| compound | symmetry | case | theory | remark | calculated direct band gap [eV] | measured |
|---|---|---|---|---|---|---|
| PbSnO2 | P4/nmm | sheet, 2 layers | rev-vdW-DF2 | - | 2.217 | - |
| monoclinic MoSTe | Cm | two-dimensional structure, 2-layer | rVV10 | - | 0.909 | - |
| rock-salt PbTe | Fm-3m | (110) surface, 13.9 Å film | r2SCAN | - | 1.168 | bulk PbTe (rocksalt, Fm-3m): smallest direct gap = 0.32 eV (300 K) |
| beta-GaSe | - | two-dimensional structure, 4-layer | HSE06 | - | 1.990 | bulk GaSe (P63/mmc): smallest direct gap = 1.97 eV (powder, diffuse reflectance) |
| trigonal ZnMg2O3 (10-10) surface | P-3m1 | 10.3 Å slab | WC | doubtful: the gap is so narrow that the bands may be crossed or inverted | 0.037 | - |
| HfTiS2Se2 | P2/m | sheet, 2 layers | r2SCAN+D3(BJ) | - | 0.332 | - |
| monoclinic Sn4HfS10 | C2/m | - | r2SCAN+rVV10 | - | 1.371 | - |
| orthorhombic Hf2LaKO6 (100) surface | Imm2 | 11.7 Å slab | PBEsol | - | 3.662 | - |
| orthorhombic SnTiZr2N4Cl4 | Fmm2 | two-dimensional structure, 3-layer | LDA | - | 1.218 | - |
| SiO2 | - | slab cut parallel to the (100) plane, approx. thickness 13 Å, S instead of the outermost O | HSE06@PBE | - | 2.534 | - |
| α-CsCl (110) surface | Pm-3m | 11.2 Å slab | HSE06 | - | 5.403 | bulk CsCl (Pm-3m): band gap = 8.3 eV |
| MgZrO3 | R3c | - | HSE06@PBE | - | 6.771 | - |
| hexagonal LaH2F | P6/mmm | - | PBE | - | 2.378 | - |
| monoclinic ZnCdCl4 | C2/m | two-dimensional structure, 2-layer | HSE06@PBE | - | 5.214 | - |
| rhombohedral Sb2SeTe2 | R-3m | two-dimensional structure, 3-layer | HSE06 | - | 0.612 | bulk Sb2SeTe2 (alloy, R-3m): band gap = 0.42 eV (98 K, FTIR) |
| monoclinic GaInPAs | Pm | - | HSE06@PBE | - | 1.183 | - |